DFT results

| Crystal | Space group | System | Functional | Remark | Result | measured |
|---|---|---|---|---|---|---|
| PbAu2Ca2 | P4/mbm | uniaxial [110] strain of +1% | r²SCAN | - | volume 25.1 Å^3/atom | unstrained PbAu2Ca2 (P4/mbm): volume = 24.72 Å³/atom (293 K, diffraction) |
| ScSbSeTe2 | - | freestanding sheet, +1% in-plane biaxial strain | GGA-PBEsol | doubtful | conduction band minimum below the vacuum level 4.13 eV | - |
| YCu4Al8 | I4/mmm | +1.5% uniaxial strain along [110] | GGA-PBE | - | lattice parameter along the a axis 8.882 angstrom; unit-cell parameter c 5.135 angstrom; D_calc 4.583 g/cm^3; mean nearest-neighbor separation 2.648 angstrom; min. Al–1NN distance 2.573 angstrom; longest Al bond length in the first coordination shell 3.201 angstrom | unstrained YCu4Al8 (Mn12Th type, I4/mmm): a = 8.748, c = 5.146 Å |
| Al3Ga2As4Sb | R3m | (10-10) plane strained biaxially by +3.6% | GGA-PBE | - | strain energy per atom 23.01 meV/atom; avg. in-plane stress (+ = tension) 3.958 GPa | - |
| TiMg2GeO6 | R3 | - | GGA-PBE | - | volume 10.5 Å^3/atom | - |
| AlBN2 | P3m1 | uniaxial [0001] strain of -1.2% | GGA-PBEsol | - | static dielectric constant ε_0 10.4 | - |
| Al2GaSb3 | P3m1 | - | HSE06@PBE | - | calculated minimum vertical band gap 0.943 eV | - |
| In2PAs | Pca2_1 | - | GGA-PBE | doubtful: the gap is so narrow that the bands may be crossed or inverted | calculated electronic band gap 0.04 eV | - |
| Ga3P2As | Imm2 | - | DFT-LDA | - | conduction-band effective mass 0.07 m_0 | - |
| NiCo2RuSi8 | P4/mmm | - | DFT-LDA | - | N(E) within ~0.4 eV of E_F 0.360 states/eV per atom | - |
| Hf2CN | R-3m | - | SevenNet-l3i5 (machine-learned potential) | - | lowest zone-center optical phonon frequency (negative if imaginary) 104.7 1/cm | - |
| VNb5N6 | P-6m2 | -1% biaxial strain in the (11-20) plane | WC | - | N(E) within ~0.4 eV of E_F 0.277 states/eV per atom | - |
| SnCu3Ag3Sb | Pmm2 | external pressure of 8 GPa | GGA-PBEsol | - | longest Ag bond length in the first coordination shell 2.966 angstrom; volume change -6.103 % | - |
| BC2N | P222_1 | - | GGA-PBEsol | - | longest N bond length in the first coordination shell 1.582 angstrom | - |
| Li2CdSrH6 | P4/mmm | - | rSCAN | - | N(E) within ~0.2 eV of E_F 0.051 states/eV per atom | - |
| SnGe9 | Imm2 | - | GGA-PBEsol | - | lattice parameter along the a axis 4.081 angstrom; lattice parameter b 20.41 angstrom; unit-cell parameter c 5.770 angstrom; D_calc 5.338 g/cm^3; mean nearest-neighbor separation 2.477 angstrom; min. Sn–1NN distance 2.595 angstrom | - |